Simulation summary

[DFT (PBEsol)] PbAl2ZrO6 in I-42m: calculated lowest direct bandgap = 2.829 eV
[DFT (PBEsol)] Cu2AlGaO4 in Imm2, +1% biaxial strain in the (001) plane, other dimensions held: calculated lowest direct bandgap = 1.371 eV
[PBE+D3(BJ)] rock-salt NaI, at 1 GPa: calculated lowest direct bandgap = 3.708 eV; vs observed: NaI (Fm-3m) at ambient pressure: band gap 5.86 eV
[HSE06 hybrid DFT] Sc2InN3 in Immm: calculated lowest direct bandgap = 2.889 eV
[HSE06@PBE] Cd2HgS2Se in P3m1, +0.8% biaxial strain in the (0001) plane: calculated lowest direct bandgap = 0.948 eV
[B3LYP] Ga3PAs2 in P3m1: calculated lowest direct bandgap = 1.640 eV
[HSE06@PBE] RbAgO in I4/mmm, -0.5% biaxial strain in the (001) plane: calculated lowest direct bandgap = 3.005 eV
[GLLB-SC] PbCaH4 in Pmn21: calculated lowest direct bandgap = 2.401 eV
[PBE+D3(BJ)] BiSbSe2I2 in P21/m: calculated lowest direct bandgap = 1.362 eV
[HSE06 hybrid DFT] BP in P-6m2: calculated lowest direct bandgap = 1.245 eV; vs observed: BP (F-43m): smallest direct gap 4.25 eV (film, photo- and electroreflectance)
[r2SCAN+rVV10] InAlO3 in R3m, -0.75% biaxial strain in the (10-10) plane: calculated lowest direct bandgap = 2.881 eV
[DFT (PBE)] CaMgH4 in P21/m: calculated lowest direct bandgap = 3.145 eV
[HSE06@PBE] ordered Si0.875Ge0.125 in P-43m: calculated lowest direct bandgap = 0.956 eV
[r2SCAN meta-GGA] LuCuNI in P3m1: calculated lowest direct bandgap = 1.616 eV
[DFT (PBE)] MgZn3Cd2O6 in Cm, -2% biaxial strain in the (100) plane: calculated lowest direct bandgap = 0.547 eV
[TASK] ordered In0.5Al1.5O3 in R32: calculated lowest direct bandgap = 5.635 eV
[GW (G0W0@PBE)] GeSiC2 in P63mc: calculated lowest direct bandgap = 4.469 eV
[HSE06 hybrid DFT] Na3AsP2H18 in P-3m1, +1.5% biaxial strain in the (10-10) plane, other dimensions held: calculated lowest direct bandgap = 1.490 eV
[HSE06 hybrid DFT] rhombohedral perovskite BaTiO3: calculated lowest direct bandgap = 3.871 eV; vs observed: BaTiO3 (tetragonal, P4mm): smallest direct gap 3.13 eV (single crystal, 298 K, from k^2 extrapolation, optical absorption edge)
[B3LYP] GaMgInO4 in R3m: calculated lowest direct bandgap = 4.203 eV
[vdW-DF-C09] SrPbBr4 in P4/nmm: calculated lowest direct bandgap = 2.363 eV
[RPBE] LiGaS2 in R3m: calculated lowest direct bandgap = 0.819 eV; vs observed: LiGaS2 (orthorhombic Pna21): band gap 4.15 eV (single crystal, optical absorption)
[PBE0@PBE] SrSbSe3 in R-3: calculated lowest direct bandgap = 2.941 eV
[PBE+D3(BJ)] ordered Sn0.2Si0.8C in Imm2, -3% biaxial strain in the (001) plane: calculated lowest direct bandgap = 1.026 eV